{"compound": "Heusler AuCuZn2", "space_group": "Fm-3m, no. 225", "method": "RPBE", "V/N [Å^3/atom]": 15.1, "experiment": "volume 14.26 Å³/atom (diffraction)"}
{"compound": "Cl6PbTi", "space_group": "R3, no. 146", "method": "LDA", "V/N [Å^3/atom]": 24.8}
{"compound": "NiPdSi2", "space_group": "Pmn21, no. 31", "method": "GGA-PBE", "V/N [Å^3/atom]": 13.7}
{"compound": "gamma-N3Nb4", "method": "PET-OMat-S (machine-learned potential)", "V/N [Å^3/atom]": 12.2}
{"compound": "calcite CaCO3", "space_group": "R-3c", "method": "r²SCAN", "V/N [Å^3/atom]": 12.3, "experiment": "volume 12.20 Å³/atom (diffraction)"}
{"compound": "indium bismuthide (InBi)", "space_group": "P4/nmm, no. 129", "method": "GGA-PBE", "V/N [Å^3/atom]": 31.1, "experiment": "volume 29.88 Å³/atom (diffraction)"}
{"compound": "ordered K0.5Na0.5Al0.5Ga0.5Te2", "space_group": "I222, no. 23", "method": "GGA-PBE", "V/N [Å^3/atom]": 31.8}
{"compound": "ordered In0.75Al0.25As0.75Sb0.25", "space_group": "Amm2, no. 38", "method": "r²SCAN", "V/N [Å^3/atom]": 28.6}